## CsAcTeSe (space group R3m), +0.5% uniaxial strain along [11-20]
DFT-PBEsol results
energy relative to the unstrained cell: 0.116 meV/atom
uniaxial stress, positive in tension: 0.183 GPa

## RuTiAl (space group I4mm), shear strain of +2.25% between the [110] and [001] directions
DFT-PBEsol results
theoretical band gap: 0.00 eV

## TiRuAuPt (space group Pmmm)
DFT-r2SCAN results
remark: doubtful
electron-phonon coupling constant λ: 0.368
electrons' mean free path at 300 K: 5.256 nm

## Ca2Au2AsSb (space group P3m1)
DFT-PBEsol results
energy of formation: -0.84 eV/atom

## Mn2CoIn (space group F-43m), (111)-plane biaxial strain: -1.5%
DFT-PBEsol results
remark: not the ground state
lowest optical phonon at the zone centre (negative if imaginary): 153.4 cm⁻¹

## Zn2Ga2O5 (space group R3m), (10-10) plane strained biaxially by +3%, remaining dimensions unchanged
DFT-r2SCAN results
remark: doubtful: two programs disagree under PBEsol
energy relative to the unstrained cell: 22.79 meV/atom

## BaAu2Ga (space group R-3m)
SevenNet-l3i5 (machine-learned potential) results
shear modulus (Hill average): 13.00 GPa
Young's modulus (Hill average): 36.00 GPa
elastic constant C11: 73.38 GPa
elastic constant C12: 49.34 GPa
elastic constant C13: 37.43 GPa
elastic constant C33: 73.05 GPa

## SiC (space group Imm2), pressure: 4 GPa
vdW-DF-cx results
volume: 11.3 Å³/atom
experimental value: SiC (R3m) at ambient pressure: volume 10.36 Å³/atom (diffraction)

## SrAl2S4 (space group I422)
DFT-r2SCAN results
hole mass (harmonic mean over directions): 1.383 m_e

## Pd5ZnSe (space group P4/mmm)
AM05 results
energy of formation: -0.33 eV/atom

## CrSnO2 (space group P63/mmc)
DFT-PBEsol results
bulk modulus: 146 GPa

## In3GaAs3Sb (space group Pmm2)
optB88-vdW results
remark: doubtful: it includes the strain energy of another functional's geometry
energy of formation: -0.17 eV/atom

## PbCdSTe (space group R3m)
DFT-HSE06 results
volume: 33.4 Å³/atom

## In2Ga4Sb5P (space group Cm)
DFT-r2SCAN results
theoretical band gap: 0.00 eV

## Na4Sn2Se3STe2 (space group P1)
DFT-PBEsol results
remark: without LO-TO splitting
top optical phonon: 359 cm-1

## PbBiO2F (space group P21/m)
DFT-HSE06 results
theoretical smallest direct gap: 3.482 eV

## K2RbScI6 (space group R3)
SevenNet-l3i5 (machine-learned potential) results
volume: 50.1 Å³/atom

## SrCaBr2 (space group R-3m), ε_[1-100] = +3%, uniaxial
DFT-r2SCAN results
volume: 41.0 Å³/atom

## In3AlO6 (space group R-3)
DFT-PBEsol results
energy of formation: -1.99 eV/atom

## TiAuGa2 (space group P4/mmm), lattice parameters set to TiAuAl2 values
DFT-r2SCAN results
lowest optical phonon at the zone centre (negative if imaginary): 88.24 cm⁻¹

## Be2SeTe (space group I-42d), (100)-plane biaxial strain: +0.75%
MACE-MPA-0+D3(BJ) (machine-learned potential) results
volume: 19.7 Å³/atom

## Ca2C (space group Fm-3m)
DFT-r2SCAN results
remark: without LO-TO splitting
top optical phonon: 269 cm-1

## PdS2F (space group C2221)
SevenNet-0 (machine-learned potential) results
lowest optical phonon at the zone centre (negative if imaginary): -74.78 cm⁻¹

## Rb5NaC2O6F2 (space group Pm)
DFT-r2SCAN results
remark: without LO-TO splitting
top optical phonon: 1435 cm-1